Calculated properties

## rhombohedral ordered InP0.5As0.5 (R3m), (0001) biaxial strain, ε∥ = +3%, ε⊥ = 0
GFN1-xTB (tight binding) results
ΔE vs. the undeformed cell: 19.41 meV atom⁻¹
average in-plane normal stress (+ tensile, − compressive): 3.557 GPa

## monoclinic Sr2P2O2S3 (C2/m)
MACE-MPA-0+D3(BJ) (machine-learned potential) results
remark: without LO-TO splitting
highest phonon wavenumber at q = 0 (without LO–TO splitting): 868 cm⁻¹

## SiGe9 (I-4m2)
PBEsol results
incompressibility: 70 GPa

## cubic CoMn (Pm-3m)
HSEsol results
calculated band gap: 0.00 eV

## cubic Tl2PtF6 (Fm-3m)
vdW-DF2 results
formation energy from the elements: -1.95 eV atom⁻¹

## cubic ordered HgTe0.75S0.25 (P-43m)
WC results
mixing enthalpy with respect to F-43m HgTe and F-43m HgS: 25.60 meV atom⁻¹

## face-centered cubic Pd, ε_biax = +0.75% in the (111) plane
rMS-RPBEl results
basal-plane ρλ: 4.548 10⁻¹⁶ Ω m²
ρ × λ parallel to the c axis: 4.004 10⁻¹⁶ Ω m²
ΔE vs. the undeformed cell: 1.351 meV atom⁻¹
average in-plane normal stress (+ tensile, − compressive): 1.886 GPa

## trigonal Pt5S3Se5Te2 (P3m1)
rVV10 results
remark: without LO-TO splitting
highest phonon wavenumber at q = 0 (without LO–TO splitting): 283 cm⁻¹

## tetragonal ordered Mg0.2Cd0.8S (I-4m2)
BEEF-vdW results
cell volume per atom: 25.9 Å³ per atom

## tetragonal Al2Se5 (I4/m), ε_[100] = +1%, uniaxial
AM05 results
ΔE vs. the undeformed cell: 0.243 meV atom⁻¹
uniaxial stress (tension positive): 0.413 GPa

## orthorhombic RbSc2Cl7 (Cmmm), ε_biax = -3% in the (001) plane
r²SCAN results
remark: without LO-TO splitting
highest phonon wavenumber at q = 0 (without LO–TO splitting): 344 cm⁻¹

## CdBe5S5Se (P3m1)
PET-OMAD-S (machine-learned potential) results
lowest zone-center optical phonon frequency (negative if imaginary): 42.62 cm⁻¹

## rhombohedral AuCN (R3m)
LDA results
remark: doubtful: it relaxed to a cell whose proportions differ from the given one's by over 8%; without LO-TO splitting
highest phonon wavenumber at q = 0 (without LO–TO splitting): 2215 cm⁻¹
experimental value: AuCN (P6mm): highest zone-centre phonon = 2236 cm⁻¹ (powder, infrared spectroscopy)

## Sr2PdAg (P4/mmm)
PBEsol results
direction-averaged ρλ: 16.02 10⁻¹⁶ Ω m²
basal-plane ρλ: 15.26 10⁻¹⁶ Ω m²
ρ × λ parallel to the c axis: 17.80 10⁻¹⁶ Ω m²
νH: 0.295
isotropic aggregate VP: 3.237 km s⁻¹
transverse acoustic velocity vT in polycrystalline form: 1.746 km s⁻¹

## NbCoNiAl (F-43m), at 4.5 GPa
HSE06 results
remark: doubtful
cell volume per atom: 13.1 Å³ per atom

## monoclinic La3FeNiAu2 (Cm)
HSE06 results
remark: not the ground state
net spin moment: 0.40 μB/atom

## HgO (R3m)
MACE-MPA-0 (machine-learned potential) results
remark: doubtful: it relaxed to a cell whose proportions differ from the given one's by over 8%; without LO-TO splitting
highest phonon wavenumber at q = 0 (without LO–TO splitting): 352 cm⁻¹

## tetragonal BaSrSn2N4 (I-4), ε_[110] = +0.5%, uniaxial
DSH+SOC results
calculated smallest valence-to-conduction band gap at the same k-point: 2.684 eV

## trigonal RbCdInBr6 (P312)
SevenNet-l3i5 (machine-learned potential) results
second-order elastic constant C44: 4.45 GPa
νH: 0.316
isotropic aggregate VP: 2.182 km s⁻¹
transverse acoustic velocity vT in polycrystalline form: 1.131 km s⁻¹
ΘD (elastic): 111.4 K

## trigonal BaMg5P4 (P-3m1)
SevenNet-0+D3(BJ) (machine-learned potential) results
second-order elastic constant C44: 33.98 GPa
νH: 0.302
isotropic aggregate VP: 5.831 km s⁻¹
transverse acoustic velocity vT in polycrystalline form: 3.105 km s⁻¹
ΘD (elastic): 371.2 K

## tetragonal Nb3Pd2 (I4/mmm), ε_biax = +3% in the (001) plane
PBEsol results
lowest zone-center optical phonon frequency (negative if imaginary): 73.20 cm⁻¹

## rhombohedral RaSnF6 (R-3)
PET-MAD-S 1.6 (machine-learned potential) results
remark: without LO-TO splitting
highest phonon wavenumber at q = 0 (without LO–TO splitting): 506 cm⁻¹

## SrCaNH (R3m)
PBEsol+D3(BJ) results
formation energy from the elements: -0.86 eV atom⁻¹

## monoclinic SrAs3 (C2/m), in the unit cell of SrP3
r²SCAN results
calculated smallest valence-to-conduction band gap at the same k-point: 0.878 eV

## monoclinic La4Ga3Si5 (Cm)
HSE06 results
cell volume per atom: 22.2 Å³ per atom

## monoclinic CdZn5STe3Se2 (Cm)
PBEsol results
remark: doubtful
low-frequency dielectric constant: 11.0

## L12 Ni3Ge (Pm-3m), -0.8% uniaxial strain along [111]
PBEsol results
remark: without LO-TO splitting
highest phonon wavenumber at q = 0 (without LO–TO splitting): 303 cm⁻¹

## TlKF2 (R-3m)
PBEsol+D3(BJ) results
second-order elastic constant C13: 35.12 GPa
second-order elastic constant C33: 62.78 GPa
second-order elastic constant C44: 25.13 GPa
νH: 0.314
isotropic aggregate VP: 3.226 km s⁻¹
transverse acoustic velocity vT in polycrystalline form: 1.679 km s⁻¹

## SnCd3SeTe3 (R3m)
vdW-DF3-opt2 results
near-Fermi-level density of states (DOS, window half-width ≈ 0.2 eV): 0.163 states/eV per atom

## orthorhombic CsTlCu2Br4 (I222)
r²SCAN results
D_calc: 4.668 g/cm3
mean nearest-neighbour distance: 2.550 Å
cell parameter a: 7.859 Å
b-axis length: 8.416 Å
c-axis length: 8.433 Å
mean shortest distance from Br to any other atom: 2.258 Å

## monoclinic CaPb2Cl6 (C2/m)
HSE06 results
calculated band gap: 4.88 eV

## tetragonal V2MnFeRu4 (I4/mmm)
r²SCAN results
D_calc: 9.620 g/cm3
mean nearest-neighbour distance: 2.586 Å
cell parameter a: 5.933 Å
c-axis length: 6.051 Å
mean distance between the vanadium site and the 8 closest atoms: 2.586 Å